Crystal, Symmetry, measured, Theory, Remark, Magnetic moment per atom [μB/atom]
Li3GaSiO5, Pna21, -, hybrid DFT (HSE06), -, 0.00
Mg2PbN, P-3m1, -, DFT (r2SCAN), the magnetic order is undecided, 0.05
Sc2BiP, R-3m, -, DFT (r2SCAN), -, 0.00
In4Se3, Pnnm, -, HSEsol, -, 0.00
Ho4S3, R-3m, -, DFT (r2SCAN), 4f moments left out, 0.00
coesite (SiO2), -, -, r2SCAN+rVV10, -, 0.00
Co3Pt5, Cmmm, -, DFT (r2SCAN), -, 1.03
Al4TiO8, C2/m, -, r2SCANh, -, 0.00
BaIn2O4, P63, -, DFT (r2SCAN), -, 0.00
Ba2ZnSi2O7, C2/c, -, r2SCAN+U, -, 0.00
CoSbS, P213, -, DFT (r2SCAN), -, 0.00
GaSb2Te, P4/mmm, -, r2SCAN+rVV10, -, 0.00
Sc6GeS3, C2/m, -, DFT (r2SCAN), -, 0.00
CaCu2Al3, P6/mmm, -, DFT (r2SCAN), -, 0.00
FeCo6, R-3, -, DFT (r2SCAN), -, 1.94
CsSn6Te8, P-3, -, r2SCAN+rVV10, -, 0.00
PbBi2S4, Pnma, -, DFT (r2SCAN), -, 0.00
CaBi2Se4, R-3m, -, DFT (r2SCAN), -, 0.00
Cu2GaAlS4, I-4, -, DFT (r2SCAN), -, 0.00
GdBiTe3, R3m, -, DFT (r2SCAN), -, 0.00
Hf5Al2C3, R-3m, -, r2SCAN+rVV10, -, 0.00
Ru3AlSi2, Pmma, -, DFT (r2SCAN), -, 0.00
MnCo3B4, Pm, "Co0.75Mn0.25B (alloy, Pnma): saturation moment per atom = 0.2646 μB (VSM)", DFT (r2SCAN), -, 0.28
PrGeSi, Imma, -, DFT (r2SCAN), 4f moments left out, 0.00
YSb3Te6, R3m, -, r2SCAN+D4, -, 0.00
MgZn2Te3, Cc, -, r2SCAN+rVV10, -, 0.00
SrAg6Si2, P4/mmm, -, DFT (r2SCAN), -, 0.00
Cd4Al6O13, I-43m, -, r2SCAN+rVV10, -, 0.00
ScGaO3, P63cm, -, PBE0, -, 0.00
Y3Pd6Zn2, Im-3m, -, DFT (r2SCAN), -, 0.00
La2Cu4Zn5, Fmmm, -, DFT (r2SCAN), -, 0.00
BaRh2Si9, C2/c, -, HSEsol, -, 0.00